ordered NiPdSb₀.₅As₀.₅ (P4mm) | HSE06 | mean atomic volume: 15.0 Å³ per atom
CsPbBr3 (P4/mbm), +1.2% biaxial strain in the (001) plane | HSE06 | mean atomic volume: 42.0 Å³ per atom [observed: unstrained CsPbBr3 (Pnma): volume 39.83 Å³/atom (diffraction)]
ordered BaZn₃.₅Cd₀.₅ (P4̄m2), uniaxial [110] strain of +2% | r2SCAN | mean atomic volume: 22.8 Å³ per atom
LaZnGeI (R3̄m) | r2SCAN+D3(BJ) | mean atomic volume: 29.0 Å³ per atom
ordered CuZn₀.₅Cd₀.₅GaS₃ (P1), (001) in-plane biaxial strain of +1.2% | PET-OMAD-S (machine-learned potential) | mean atomic volume: 19.7 Å³ per atom
CO2 (Pa-3), at 2 GPa | r2SCAN+D4 | mean atomic volume: 12.0 Å³ per atom [observed: CO2 (Pa-3) at ambient pressure: volume 14.82 Å³/atom (150 K, diffraction)]
Sc3Hf2ZrIr6 (Cmmm) | BEEF-vdW | mean atomic volume: 17.4 Å³ per atom
ScInBr6 (Fm-3m) | r2SCAN | mean atomic volume: 37.7 Å³ per atom
V₂Se₃ (R3̄c) | PBEsol | mean atomic volume: 17.6 Å³ per atom
ordered Ta₀.₅Nb₂.₅W₂Al (I4mm) | r2SCAN | mean atomic volume: 16.8 Å³ per atom
Rb2CoF6 (Fm-3m), -2.4% uniaxial strain along [001] | r2SCAN+rVV10 | mean atomic volume: 16.1 Å³ per atom [observed: unstrained Rb2CoF6 (Fm-3m): volume 16.82 Å³/atom (diffraction)]
Pb₅Si₄C₃ (Pm) | r2SCAN | mean atomic volume: 23.1 Å³ per atom